DFT results

ordered K₀.₈Na₀.₂Cl in I4/m, #87, neutral H interstitial defect, pure-element reservoirs, 30-atom supercell | MACE-MPA-0+D3(BJ) (machine-learned potential) | formation energy: 1.8 eV
MgPb in P4/mmm, (110) surface, 10.4 Å film | DFT-PBE | average nearest-neighbor distance: 3.235 Å | geometric slab thickness excluding atomic radii: 8.043 Å | shortest interatomic distance d_min: 3.210 Å
V₄Fe₄BiSb₃ in P-43m, #215 | SevenNet-0 (machine-learned potential) | isotropic shear modulus μ (Hill approximation): 11.45 GPa | E_Hill: 33.23 GPa | highest Γ-point phonon frequency of the simulation cell: 241.8 cm-1 | energy of mixing ΔE_mix (reference states: VFeSb and VFeBi, both in space group F-43m): 2.169 meV atom⁻¹ | Poisson's ratio (Hill): 0.451 | aggregate compressional wave velocity VP: 3.944 km s⁻¹
Sn₃PtSe₈ in R-3m, #166 | PET-OMat-S (machine-learned potential) | C44: 19.39 GPa | highest Γ-point phonon frequency of the simulation cell: 222.9 cm-1 | Poisson's ratio (Hill): 0.247 | aggregate compressional wave velocity VP: 3.038 km s⁻¹ | polycrystalline transverse sound velocity: 1.760 km s⁻¹ | elastic-constant Debye temperature TD: 193.4 K
MnFeP2 in Pmn21 | DFT-PBEsol | formation enthalpy: -0.8 eV atom⁻¹
YTaO₄ in I-4m2, #119, (100)-oriented surface, 4.0 Å slab | DFT-PBEsol | CBM depth below vacuum: 2.7 eV
B20 RhSi, (001)-oriented surface, 9.4 Å slab | DFT-r2SCAN | work function: 4.6 eV
TiIrO₄ in Pmmm, #47 | DFT-PBE | lattice constant a: 3.082 Å | lattice parameter b: 6.451 Å | unit-cell parameter c: 6.535 Å
B₄PN₃ in P-43m, #215 | DFT-PBEsol | harmonic average of the effective mass of holes over crystal directions: 0.418 m_0
ordered Mo₀.₅W₀.₅S₂ in P-6m2, #187, Sc substitutional on Mo, 25% Sc-doped, under -0.5% (0001) epitaxial strain | PBE+D3(BJ) | calculated largest Eg near the Fermi energy: 0.557 eV | calculated energy of the lowest unoccupied state relative to the highest occupied state: 0.000 eV; vs experiment: undoped Mo0.5W0.5S2 (alloy, P63/mmc): band gap 1.4 eV (photoluminescence at ambient conditions)
LaYO3 in P3m1, (11-20) surface, 7.6 Å film | DFT-PBEsol | CBM depth below vacuum: 1.3 eV
Sr2ZrTiO6 in I4/m, (100) surface, 8.4 Å film | DFT-PBEsol | ionization potential: 6.1 eV
ordered Ga₀.₅Al₀.₅N in P3m1, #156 | HSE06@PBE | calculated minimum direct band gap: 4.197 eV
CuO in P4₂/mmc, #131 | DFT-r2SCAN | density of states N(E) averaged over approximately EF ± 0.4 eV: 0.570 states/eV per atom
TaMoC₂ in P-6m2, #187 | MACE-MPA-0 (machine-learned potential) | frequency of the lowest Γ-point optical mode (negative values denote imaginary frequencies): 140.2 cm-1
InGaSSe in P3m1, #156, As substitutional on S (site 1 of 4), 8.33% As-doped | PBE+D3(BJ) (remark: doubtful) | total spin magnetic moment of the cell: 0.123 μB | maximum local spin moment: 0.025 μB
TaNbO₅ in P2/m, #10, neutral O vacancy (site 2 of 6), 28-site supercell | DFT-PBE (remark: doubtful: the moment doesn't fit the electron count, so bands are partly filled on this k-mesh) | total spin magnetic moment of the cell: 1.454 μB | maximum local spin moment: 0.458 μB
HfO₂, (001) thin film, approximately 10 Å thick, with Se on the outermost O sites | DFT-r2SCAN | CBM depth below vacuum: 4.3 eV
SbNi2AlO6 in R3 | DFT (LDA) | maximum local spin moment: 1.410 μB
Sb₂Te₃ in R-3m, #166, two-dimensional structure, 2 layers thick | PBE+D3 | ionization potential: 4.6 eV
In₂Ga in Fmmm, #69 | PW91 (remark: doubtful: it includes the strain energy of another functional's geometry) | formation enthalpy: 0.0 eV atom⁻¹
D022 VNi₃ | DFT-PBE | V/N: 11 Å³/atom; vs experiment: volume 11.31 Å³/atom (diffraction)
In₂Ga₂S₃Te in Cm, #8, two-dimensional structure, 2 layers thick | PBE+D3(BJ) (remark: doubtful) | ionization potential: 5.4 eV
ordered Mg₀.₂₅Zn₀.₇₅O in Cm, #8, (010)-oriented surface, 8.1 Å slab | PBE+D3 | ionization potential: 5.9 eV
Zn₂CdGa₂GeO₈ in Cm, #8 | SevenNet-0 (machine-learned potential) | V/N: 12 Å³/atom
CoAg in R-3m, (10-10) surface, 3.9 Å film | BLYP | work function: 4.1 eV
AlGe₂TaO₈ in I-4m2, #119 | DFT-PBE | average electron effective mass: 0.41 m_0
ZrMoN2 in P-6m2, (11-20) surface, 7.3 Å film | DFT-PBE | γ_surf: 1.3 J m⁻²
Cu₂Al₃, (0001) thin film, approximately 10 Å thick, with Ir on the outermost Al sites | DFT-PBE | density of states N(E) averaged over approximately EF ± 0.2 eV: 0.586 states/eV per atom
InGa₃Al₂N₆ in Cm, #8, neutral N vacancy (next to 2 Al and 2 Ga), 36-site supercell | PBE+D3 (remark: doubtful) | total spin magnetic moment of the cell: 0.477 μB | maximum local spin moment: 0.089 μB
InGaP2 in R3m, Cd substituting for In (site 1 of 2), 1 in 8 | PW91 (remark: doubtful: it includes the strain energy of another functional's geometry) | substitution energy: 0.9 eV
GeP in C2/m, #12, two-dimensional structure, 2 layers thick | r2SCAN+rVV10 (remark: doubtful: the k-mesh, or the interpolation on it, may be too coarse) | ionization potential: 5.1 eV